Computed values

According to rVV10, Pd substituting for Cu (site 2 of 2) in Cu4InGa3O8 (space group P2/m) (25% Pd) has a calculated HOMO-LUMO gap of 0.000 eV.

According to PBE+rVV10L, a (111) thin film of AlZr₃ (t ≈ 8 Å, outermost Al atoms replaced with Mg) has a density of electronic states g(E) within roughly 0.2 eV on either side of the Fermi level of 1.576 states/eV per atom.

According to DFT-PBEsol, Sn₂Ge₄Se₃Te₃ (space group #8) has a closest atom–atom distance of 2.650 angstrom.

According to DFT-r2SCAN, neutral antisite Cu on the Se sublattice in CuLaOSe (space group #129) (32 atoms/cell) has an average outward movement of the atoms coordinating the defect site of -0.107 angstrom and a maximum host-atom displacement of 0.114 angstrom.

According to PBEsol+D3(BJ), a neutral vacancy on the Ge sublattice in Si₂CGe (space group #156) (36-atom supercell, referenced to the pure elements) (remark: doubtful: it includes the strain energy of another functional's geometry) has a formation energy E_f of -0.97 eV.

At the DFT-PBEsol level, a neutral vacancy on the B sublattice (site 2 of 4) in AlInB₄N₆ (space group #8) (36 atoms/cell) shows a net magnetic moment of the simulation cell (spin only) of 0.996 Bohr magnetons and a largest atomic spin magnetic moment of 0.235 Bohr magnetons.

According to MACE-MPA-0 (machine-learned potential), β-Lu₂Si₂O₇ has a volume per atom of 12.7 Å³ per atom. Experimentally, Lu2Si2O7 (C2/m) has a volume of 12.51 Å³/atom (293 K, diffraction).

At the WC level, a (110) film of CoFe (about 8 Å thick) shows a density of electronic states g(E) within roughly 0.2 eV on either side of the Fermi level of 0.701 states/eV per atom, a DOS spin polarization near E_F of -55.47 % and a largest atomic spin magnetic moment of 2.884 Bohr magnetons.

At the DFT-PBEsol level, a neutral vacancy on the Al sublattice in AlPt₃ (space group #127) (32 atoms/cell) shows a density of electronic states g(E) within roughly 0.4 eV on either side of the Fermi level of 0.634 states/eV per atom.

At the DFT-PBE level, N substituting for O (site 3 of 4) in LaTaO4 (space group Cmc21) (1 in 16) shows a net magnetic moment of the simulation cell (spin only) of 1 Bohr magnetons and a largest atomic spin magnetic moment of 0.566 Bohr magnetons.

At the PET-OMat-S (machine-learned potential) level, Al₈LaK (space group #12) shows a min. optical phonon freq. at Γ (imag. as negative) of 77.57 cm-1.

According to DFT (LDA), Ge2SnSiO8 (space group P1) has a volume per atom of 15.4 Å³ per atom.

According to rev-vdW-DF2, Bi substituting for Zn in ZnSiPAs (space group R3m) (1 in 7) has a density of electronic states g(E) within roughly 0.4 eV on either side of the Fermi level of 0.318 states/eV per atom.

At the SevenNet-l3i5+D3(BJ) (machine-learned potential) level, the (11-20) surface of Sr2NF (space group R-3m) (3.8 Å film) shows a surface energy of 0.84 J m-2.

At the DFT (LDA) level, a (001)-oriented surface of MnS₂ (space group #205) (slab thickness = 5.5 Å) (remark: doubtful: it includes the strain energy of another functional's geometry) shows a surface energy of 1.28 J m-2.

According to DFT-PBEsol, Li₃Cl₂I (space group #139) has an a-axis length of 3.882 angstrom, a c-axis lattice parameter of 15.97 angstrom, a mass density of 3.017 g/cm³, an average nearest-neighbour interatomic distance of 2.508 angstrom and an average distance from I to its 6 nearest neighbors of 2.785 angstrom.

At the HSE06@PBE level, a neutral Si interstitial in Ga₂SiO₅ (space group #62) (32 atoms/cell) shows a calculated HOMO-LUMO gap of 1.801 eV.

According to DFT-PBEsol, a (001)-oriented surface of ε-Ti₂N (space group #136) (slab thickness = 6.0 Å) has a density of electronic states g(E) within roughly 0.2 eV on either side of the Fermi level of 1.062 states/eV per atom.

According to optB88-vdW, a 2D form of 2H-SnS₂ (4-layer stack) has an electron affinity of 5.82 eV. Experiment gives SnS2 (P-3m1) an electron affinity of 4.2 eV.

At the PET-OMAD-S (machine-learned potential) level, neutral antisite Ge on the Pb sublattice (next to 1 Ge and 3 Si) in Pb₃Ge₂Si (space group #156) (24-atom supercell, referenced to the pure elements) shows a formation energy E_f of -0.33 eV.

At the DFT-PBE level, a (110)-oriented surface of fcc Ru (slab thickness = 5.4 Å) shows a density of electronic states g(E) within roughly 0.2 eV on either side of the Fermi level of 1.450 states/eV per atom.

According to HSE03, a (101̄0) thin film of AlGaInAs₃ (thickness ≈ 7 Å, indices referred to the ordered cell, P substituted for the outermost As) has an electron affinity of 3.85 eV.

According to PET-MAD-S 1.6+D3(BJ) (machine-learned potential), a (112̄0)-oriented surface of Al₂AsSb (space group #160) (slab thickness = 18.7 Å) has a surface energy of 0.79 J m-2.

According to DFT-PBEsol, HfPbSi₃O₉ (space group #188) has a volume per atom of 13.7 Å³ per atom.